{"compound": "ordered Ta0.5Nb0.5C", "space_group": "P-3m1", "system": "on the lattice of TaMoC2", "method": "PBE", "computed bandgap [eV]": 0.00}
{"compound": "NaAuBr3", "space_group": "C2/m", "method": "revTPSS", "computed bandgap [eV]": 0.38}
{"compound": "indium lithium oxide (InLiO)", "space_group": "Pmmm", "system": "at 15 GPa", "method": "PBEsol", "computed bandgap [eV]": 0.00}
{"compound": "hexagonal chromium disilicide", "system": "+3% uniaxial strain along [0001], other dimensions held", "measured": "unstrained CrSi2 (C40, P6222): band gap = 0.35 eV (thermal gap, resistivity and Hall effect)", "method": "HSE06", "computed bandgap [eV]": 1.43}
{"compound": "ordered In2S1.5Se1.5", "space_group": "R32", "system": "-2.4% biaxial strain in the (10-10) plane", "method": "r2SCAN", "computed bandgap [eV]": 0.43}
{"compound": "1T-tin disulfide", "system": "+1% uniaxial strain along [1-100]", "measured": "unstrained SnS2 (2H polytype, hexagonal layered, P-3m1): band gap = 2.25 eV (single crystal, 300 K, FTIR optical absorption)", "method": "GW (G₀W₀@PBE)", "computed bandgap [eV]": 1.97}
{"compound": "Ni3Sb", "space_group": "Pmmn", "method": "SCAN", "computed bandgap [eV]": 0.00}
{"compound": "GeSi5", "space_group": "Imm2", "system": "+1.2% shear strain between [100] and [001]", "method": "HSE06@PBE", "computed bandgap [eV]": 1.05}
{"compound": "w-boron nitride", "system": "-1.5% biaxial strain in the (0001) plane", "measured": "unstrained BN (h-BN, P63/mmc): band gap = 6.1 eV", "method": "GW (G₀W₀@PBEsol)", "computed bandgap [eV]": 6.61}
{"compound": "hafnium niobium nitride (Hf3Nb5N8)", "space_group": "Pmm2", "method": "WC", "computed bandgap [eV]": 0.00}
{"compound": "Hg3Zn3S5Te", "space_group": "P3m1", "method": "r2SCAN", "remark": "doubtful: the gap is so narrow that the bands may be crossed or inverted", "computed bandgap [eV]": 0.07}
{"compound": "ordered Ge2Sn0.5Si0.5N4", "space_group": "R3m", "system": "-0.5% biaxial strain in the (0001) plane", "method": "HSE06+D3(BJ)", "computed bandgap [eV]": 2.83}
{"compound": "ordered Mg0.5Cd0.5GeP2", "space_group": "I-4", "system": "-2.4% biaxial strain in the (001) plane", "method": "HSE06@PBE", "computed bandgap [eV]": 2.17}
{"compound": "zirconium germanate (ZrGeO4)", "space_group": "Pmmn", "method": "revTPSS", "computed bandgap [eV]": 1.32}
{"compound": "alpha-quartz silica", "measured": "optical gap = 8.5 eV (the onset of absorption, not the exciton's peak, at 80 K, by optical absorption, on a single crystal)", "method": "PBEsol+D3", "computed bandgap [eV]": 5.93}
{"compound": "WO3", "space_group": "Cmcm", "system": "+1.5% shear strain between [001] and [100]", "measured": "unstrained WO3 (monoclinic, P21/c): band gap = 2.8 eV", "method": "HSE06@PBE", "computed bandgap [eV]": 2.95}
{"compound": "HfNF", "space_group": "P-1", "method": "HSE06@PBE", "computed bandgap [eV]": 4.22}
{"compound": "ZnB2ZrO6", "space_group": "R-3", "method": "HSE06@PBE", "computed bandgap [eV]": 6.23}
{"compound": "gray selenium (Se)", "system": "at 0.5 GPa", "measured": "Se (grey (trigonal), P3121) at ambient pressure: band gap = 1.8 eV", "method": "HSE06@PBE", "computed bandgap [eV]": 0.94}
{"compound": "ordered Sn0.5Ge0.5Se2", "space_group": "P2/m", "system": "+2% uniaxial strain along [001]", "method": "LDA", "computed bandgap [eV]": 0.00}
{"compound": "BaPbTiSnO6", "space_group": "Aem2", "method": "HSEsol", "computed bandgap [eV]": 4.05}
{"compound": "ZrNbN2", "space_group": "R-3m", "method": "PBE", "computed bandgap [eV]": 0.00}
{"compound": "ordered Hg0.5Zn0.5S0.5Te0.5", "space_group": "P3m1", "system": "at 4.5 GPa", "method": "LAK", "computed bandgap [eV]": 0.00}
{"compound": "β-sodium disulfide", "method": "GW (G₀W₀@PBEsol)", "computed bandgap [eV]": 2.81}